formula & space group & system & method & remark & result & measured \\
\hline
indium monotelluride-II & - & - & r2SCAN & - & e-ph coupling constant 0.806; mean free path l$_{e}$ of conduction electrons at 300 K 5.168 nm & electron–phonon coupling constant 0.63 (cubic rocksalt, by McMillan's formula, specific heat with McMillan formula) \\
fcc calcium & No. 225 & under +1.5% shear between [001] and [110] & r2SCAN & doubtful & e-ph coupling constant 0.125 & - \\
scandium trialuminide & No. 221 & using the RhAl$_{3}$ cell parameters & PBEsol & - & e-ph coupling constant 0.136; mean free path l$_{e}$ of conduction electrons at 300 K 36.82 nm & - \\
L12 Pt3Cu & Pm-3m & - & PBEsol & - & e-ph coupling constant 0.327; mean free path l$_{e}$ of conduction electrons at 300 K 10.63 nm & - \\
B2 GaRu & No. 221 & under 3 GPa & r2SCAN & - & e-ph coupling constant 0.447; mean free path l$_{e}$ of conduction electrons at 300 K 6.378 nm & - \\
CsCl-type MgRh & Pm-3m & - & PBEsol & - & e-ph coupling constant 0.184; mean free path l$_{e}$ of conduction electrons at 300 K 16.11 nm & - \\
AuCd-type PtMo & - & - & PBEsol & - & e-ph coupling constant 0.519; mean free path l$_{e}$ of conduction electrons at 300 K 5.417 nm & - \\
rock-salt ScP & Fm-3m & - & PBEsol & - & e-ph coupling constant 0.118; mean free path l$_{e}$ of conduction electrons at 300 K 30.55 nm & - \\
fcc hafnium & - & - & r2SCAN & - & e-ph coupling constant 0.984; mean free path l$_{e}$ of conduction electrons at 300 K 2.594 nm & Hf (P63/mmc): electron–phonon coupling constant 0.34 (by McMillan's formula) \\
L12 Ga$_{3}$Sc & No. 221 & using the ScAl$_{3}$ cell parameters & r2SCAN & - & e-ph coupling constant 0.604; mean free path l$_{e}$ of conduction electrons at 300 K 7.828 nm & unstrained Ga3Sc (Pm-3m): electron–phonon coupling constant 0.45 (by McMillan's formula, inverted McMillan formula from Tc and the Debye temperature) \\